Simulation summary

r2SCAN gives AlCr3Si5 (C2) a volume of 11.9 Å³/atom.

HSE06 gives Cl2O3Sb2Zn (R32) a calculated band gap of 4.55 eV.

r2SCAN gives AgCl5Cs2Ge (Cm) a mean electron effective mass of 0.54 m_e.

r2SCAN with spin-orbit coupling gives BiCuI6Li2 (R3) an overall share of the conduction edge's spins on one axis in r2SCAN of 43 % and a valley splitting of the valence edge in r2SCAN of 0.000 meV.

PBEsol predicts that BFO3Pb2 (P3m1) has a net magnetic moment of 0.00 μB/atom.

r2SCAN, from the optical spectrum gives AgHg2NbF6 (P-31m) a plasma energy of the free electrons of 4.22 eV.

In the lab, TiSe2 (P-3m1) shows a density of 5.26 g/cm³ (hexagonal) and a cohesive energy of 4.49 eV per atom (heats of formation). r2SCAN gives 1T-titanium(IV) selenide a density of 4.93 g/cm³, an energy above competing phases of -47 meV/atom, a cohesive energy of 4.54 eV/atom and a states at Fermi level of 0.15 per eV per atom.

PBEsol, for the best-conducting or the mean polarisation predicts that C2KO2Zr3 (R-3m) (wavelength: 633, thickness: 10) has an energy of the lowest plasmon for the best-conducting or the mean polarisation of 1.26 eV and a photon energy at which transitions between bands give an ε2 of 1 for the best-conducting or the mean polarisation of 1.32 eV.

When BiLi (P4/mmm) is measured, the density is 7.43 g/cm³ (tetragonal, X-ray). r2SCAN+rVV10 predicts that α-BiLi has a density of 7.63 g/cm³, an energy above competing phases of 11 meV/atom, a cohesive energy of 2.49 eV/atom and a states at Fermi level of 0.31 per eV per atom.

r2SCAN+rVV10 predicts that Cs2NaCoF6 (Fm-3m) has a net magnetic moment of 0.00 μB/atom.

Experiment gives PbO (Pbcm) a volume of 19.22 Å³/atom (diffraction). HSE06 predicts that plumbous oxide (Pbcm) has a volume of 21.7 Å³/atom.

HSE06 gives BeB2Se4 (P42/m) a calculated least direct gap of 3.11 eV.